First-principles data

r²SCAN run on Sc2CrB6 (P6/mmm, No. 191), no spin finished: cell volume per atom = 9.0 Å³ per atom; vs expt.: Sc2CrB6 (Pbam): volume 8.91 Å³/atom (diffraction)
r2SCAN+rVV10 run on Sc4AsTe3 (Cmmm, No. 65) finished: cell volume per atom = 24.1 Å³ per atom
r²SCAN run on BaLa2MnO5 (P4/mbm, No. 127) finished: cell volume per atom = 15.9 Å³ per atom
r²SCAN run on anti-ThCr2Si2-type Er2BiO2 finished: cell volume per atom = 19.5 Å³ per atom